Calculated properties

Br–Si–CH$_{2}$–Si–F dimer under +2% strain by Quantum ESPRESSO (PBE, equivalent core) => 2p core-level shift (CLS) of the right-hand silicon atom 1.09 eV
Nb-Os compound NbOs (Pm-3m), (110)-oriented surface by GGA-PBE => workfunction 4.30 eV
Th-Ir-In compound ThIrIn (P-62m) by r²SCAN => total magnetic moment per atom 0.00 μB per atom
TiC electrode on a HfO$_{2}$/SiO$_{2}$ gate dielectric (2.1 nm/0.7 nm) with 3 oxygen-plane and 4 contact-plane vacancies and the second plane containing 3 nitrogen and 1 oxygen by our DFT code (r2SCAN) => threshold gate voltage -0.386 V, log₁₀ J$_{g}$ -2.11 A/cm², areal carrier density in the channel 17.0 10¹²/cm², effective work function of the gate electrode (Φ$_{m}$,eff) 3.82 eV
LaGdAc2O6 (Pm) by r²SCAN => largest atomic magnetic moment 6.84 Bohr magnetons, saturation magnetisation μ_0M_s 0.00 T, E(lowest non-FM order) − E(FM) -1 meV per magnetic atom
AcPd2Ge2 (I4/mmm), (103) surface by RPBE (remark: on (103), nearest to Ge) => RPBE activation energy for H$_{2}$ dissociation from the gas phase 0.48 eV, E$_{TS}$ for H$_{2}$ dissociation in RPBE 0.48 eV, DFT-RPBE energy of side-by-side H$_{2}$ dissociation products 0.25 eV
KLaO$_{2}$ (potassium lanthanum oxide) (R-3m) by r²SCAN => total magnetic moment per atom 0.00 μB per atom
LuNiAl4 (Cmcm) by r²SCAN => crystal density 5.73 g/cm³, formation energy ΔE$_{cp}$ relative to the most competing phases 8 meV/atom, cohesive energy 4.44 eV per atom, DOS at the Fermi level 0.30 per eV per atom
Sc-Hf-Co compound ScHfCo$_{2}$ (Fm-3m) by r²SCAN => weighted surface energy of the Wulff shape 2.20 J m-2, equilibrium crystal shape (ECS) flatness 1, equilibrium crystal shape (ECS) elongation 1, degree of sphericity of the equilibrium crystal habit 0.95, 5 nm particle formation energy -0.110 eV per atom
(100)-oriented rock-salt TiN surface (Fm-3m) by RPBE => RPBE activation energy for H$_{2}$ dissociation from the gas phase 1.04 eV, E$_{TS}$ for H$_{2}$ dissociation in RPBE 1.04 eV, DFT-RPBE energy of side-by-side H$_{2}$ dissociation products 0.97 eV
ReSeS (F-43m), hydrogen at an interstitial site ($\mathrm{H_{i}}$) by r2SCAN+rVV10, against HSE06's band edges => E$_{C}$ − E$_{D}$ 1.07 eV, interstitial hydrogen acceptor energy E$_{A}$ − E$_{V}$ 0.80 eV, deepest defect level measured from the nearest band edge 0.27 eV
ZnAl$_{2}$S$_{4}$ (zinc aluminum sulfide) (P2$_{1}$) by HSE => computed band gap E$_{g}$ 3.83 eV [lab value: ZnAl2S4 (Fd-3m): band gap 3.5 eV (single crystal, 300 K, optical absorption edge)]